DFT results

With rev-vdW-DF2, we obtain for HfZrTi2Se2Te6 (space group Pm) (2 + 2 superlattice) a DOS within ~0.4 eV of EF of 0.447 states/eV per atom.
With r2SCAN, we obtain for Y4CdAuZn2 (space group Pmm2) (1 + 1 superlattice) a DOS within ~0.4 eV of EF of 0.697 states/eV per atom.
Calculations on Ba2PtAu (space group R3m) with rVV10 yield a DOS within ~0.4 eV of EF of 0.714 states/eV per atom.
With vdW-DF, we obtain for Ti4GeB2P (space group P-6m2) a DOS within ~0.4 eV of EF of 0.478 states/eV per atom.
With HSE06, we obtain for Sc4Ru2LiCu (space group P4/mmm) (1 + 1 superlattice) a DOS within ~0.4 eV of EF of 0.497 states/eV per atom.
Calculations on CdZn2SeTe2 (space group C222) with PBEsol yield a DOS within ~0.4 eV of EF of 0.042 states/eV per atom, a modulus of rigidity (Hill average) of 23.83 GPa, a VRH-averaged elastic modulus E of 62.67 GPa, a Poisson's ratio (Voigt–Reuss–Hill average) of 0.315, an isotropic aggregate VP of 3.717 km/s and a transverse sound velocity vt of the polycrystalline aggregate of 1.932 km/s.
Calculations on TaIr2Co (space group Ama2) with r2SCAN yield a DOS within ~0.4 eV of EF of 0.578 states/eV per atom.
With PBEsol, we obtain for AuCu3 (space group I4/mmm) a DOS within ~0.4 eV of EF of 0.288 states/eV per atom.
Calculations on Zr2Ir3Ni3 (space group Pmmm) with optPBE-vdW yield a DOS within ~0.4 eV of EF of 0.819 states/eV per atom.
Calculations on omega-phase titanium with SCAN yield a DOS within ~0.4 eV of EF of 1.055 states/eV per atom.
Calculations on Sc4Hf2TlIn (space group P4/mmm) (1 + 1 superlattice) with PBEsol yield a DOS within ~0.4 eV of EF of 0.987 states/eV per atom, a modulus of rigidity (Hill average) of 45.48 GPa, a VRH-averaged elastic modulus E of 114.7 GPa, a C11 of 139.6 GPa, a C12 of 31.98 GPa and a C13 of 69.45 GPa.
Calculations on ZnPd3 (space group P6_3/mmc) with AM05 yield a DOS within ~0.4 eV of EF of 0.882 states/eV per atom.
Calculations on W3Au (space group Pm-3n) with r2SCAN yield a DOS within ~0.4 eV of EF of 0.641 states/eV per atom.
With r2SCAN, we obtain for V3Cr3Sn2 (space group R32) (1 + 1 superlattice) a DOS within ~0.4 eV of EF of 0.669 states/eV per atom.
Calculations on Zr4MnFe3 (space group P4/mmm) with BLYP (remark: doubtful: the average over energy may be far from the value at the Fermi level itself, and can even change the other way) yield a DOS within ~0.4 eV of EF of 0.693 states/eV per atom.
Calculations on C15 ZrV2 with PBEsol yield a DOS within ~0.4 eV of EF of 1.803 states/eV per atom, a modulus of rigidity (Hill average) of 13.51 GPa, a VRH-averaged elastic modulus E of 39.37 GPa, a C11 of 175.5 GPa, a C12 of 139.1 GPa and a C44 of 11.05 GPa. When ZrV2 (Fd-3m) is measured, the Young's modulus is 54.5 GPa (resonant ultrasound spectroscopy).
Calculations on MgTaPt2 (space group P4/mmm) with TPSS yield a DOS within ~0.4 eV of EF of 0.432 states/eV per atom.
Calculations on Y2Ni2Cu2ZnCd (space group Pc) (2 + 2 superlattice) with PBEsol yield a DOS within ~0.4 eV of EF of 0.584 states/eV per atom.
Calculations on YNiPtB2C (space group Cmmm) (2 + 2 superlattice) with PBEsol yield a DOS within ~0.4 eV of EF of 0.380 states/eV per atom.
With PBEsol, we obtain for Ti3Ge (space group Pm-3n) a DOS within ~0.4 eV of EF of 1.395 states/eV per atom.
With HISS, we obtain for Y4AlGaSn4 (space group Pmmm) (1 + 1 superlattice) a DOS within ~0.4 eV of EF of 0.361 states/eV per atom.
Calculations on CoPdMnNi (space group R3m) (1 + 1 superlattice) with vdW-DF-cx (remark: doubtful) yield a DOS within ~0.4 eV of EF of 1.512 states/eV per atom, a spin polarization near EF of -18.92 % and a maximum atom-resolved spin moment of 1.146 μB.
Calculations on La2Ni2SnSiN2 (space group P2_1/m) (2 + 2 superlattice) with LDA yield a DOS within ~0.4 eV of EF of 0.433 states/eV per atom.
With HSEsol, we obtain for Mg4CoCu3 (space group P4/mmm) a DOS within ~0.4 eV of EF of 0.287 states/eV per atom, a spin polarization near EF of -8.51 % and a maximum atom-resolved spin moment of 1.823 μB.